DFT results

Within r2SCAN+U, Cl3 Fe1 Rb1 (C2/c) is found to have a computed energy gap of 3.02 eV. Within HSE06, Br3 I1 V1 (Pmn21) is found to have a computed energy gap of 1.60 eV. Within HSE06, NiRhAs6 (C2/m) is found to have a computed energy gap of 0.00 eV. Within HSE06, K1 Nb3 O8 (Pmmn) is found to have a computed energy gap of 4.11 eV. In experiments on K1 Nb3 O8 (Cmcm), the optical gap is 3.7 eV (at an unstated temperature, on a powder). Ba2 Np1 O6 Rb2 (C2/m) was studied in r2SCAN, where its computed energy gap equals 2.21 eV. Au6 Ge1 Zn8 (R-3) was studied in r2SCAN, where its computed energy gap equals 0.00 eV. Cl2 Cs3 I3 Na2 (I4/mmm) was studied in HSE06, where its computed energy gap equals 4.75 eV. KAgO (I4/mmm) was studied in HSE06, where its computed energy gap equals 2.94 eV.